{"formula": "CdHg2Te3", "sg": "F222", "xc": "PET-OMAD-S (machine-learned potential)", "remark": "without LO-TO splitting", "highest optical phonon frequency at Γ [cm⁻¹]": 122}
{"formula": "SrFeHgGa2", "sg": "P4/mmm", "xc": "PBEsol", "remark": "not the ground state; doubtful", "volume [Å³ per atom]": 21}
{"formula": "Ir2Ga2Ge", "sg": "P-3m1", "xc": "AM05", "remark": "doubtful: it includes the strain energy of another functional's geometry", "heat of formation [eV atom⁻¹]": -0.3}
{"formula": "CsRbAgBi", "sg": "P21/m", "xc": "r²SCAN", "heat of formation [eV atom⁻¹]": -0.4}
{"formula": "In2Ti2O7", "sg": "C2/m", "case": "(001)-plane biaxial strain: -2%", "xc": "mBJ", "theoretical electronic band gap [eV]": 4.4}
{"formula": "C3H20N4Se10", "sg": "Fmm2", "xc": "SevenNet-l3i5+D3(BJ) (machine-learned potential)", "remark": "doubtful: it relaxed to a cell whose proportions differ from the given one's by over 8%", "heat of formation [eV atom⁻¹]": -0.1}
{"formula": "Sc2Ru4GaTl", "sg": "P4/mmm", "xc": "PET-MAD-S 1.6 (machine-learned potential)", "elastic stiffness constant C44 [GPa]": 62.60, "Poisson's ratio (Voigt–Reuss–Hill average)": 0.334, "longitudinal sound velocity vl (polycrystalline) [km s⁻¹]": 4.976, "polycrystalline shear wave velocity [km s⁻¹]": 2.482, "θD^el [K]": 330.5}
{"formula": "Cd7S2Se2Te3", "sg": "R3m", "xc": "PBEsol+D3(BJ)", "remark": "doubtful: it includes the strain energy of another functional's geometry", "heat of formation [eV atom⁻¹]": -0.4}
{"formula": "Mg2PdCu3", "sg": "R-3m", "xc": "PBEsol", "volume [Å³ per atom]": 15}
{"formula": "SrSnN2O8", "sg": "C2/m", "xc": "PBEsol", "remark": "doubtful", "directionally averaged hole effective mass (harmonic mean) [m0]": 2.292}
{"formula": "BaNb2O6", "sg": "Pmma", "case": "(010)-plane biaxial strain: -0.8%", "xc": "HSE06", "theoretical electronic band gap [eV]": 3.3, "observed": "unstrained BaNb2O6 (C2221): band gap = 3.77 eV (powder, diffuse reflectance)"}
{"formula": "LaYScGaC", "sg": "Pmmm", "case": "(001)-plane biaxial strain: +1.6%", "xc": "r²SCAN", "density of electronic states g(E) within roughly 0.4 eV on either side of the Fermi level [states/eV per atom]": 0.445, "strain energy Es [meV atom⁻¹]": 5.516, "direction-averaged in-plane stress σip (positive for tension) [GPa]": 2.338}
{"formula": "Pb2ZnF6", "sg": "I4/mmm", "xc": "LDA", "directionally averaged hole effective mass (harmonic mean) [m0]": 1.134}
{"formula": "Gd2Cu2S5", "sg": "P4_2/m", "xc": "PBEsol+DMFT", "largest paramagnetic-state d-shell local moment at long times [μ_B]": 0.036, "instantaneous d-shell moment (maximum over sites) [μ_B]": 0.471, "quasiparticle mass enhancement": 1.018}
{"formula": "Cr2OTeI2", "sg": "Pmmn", "case": "under 1 GPa pressure", "xc": "rVV10", "magnetic moment [μ_B/atom]": 0.8}
{"formula": "Cd4GeSiO8", "sg": "P2/m", "case": "+0.8% biaxial strain in the (010) plane", "xc": "LDA", "theoretical electronic band gap [eV]": 0.7}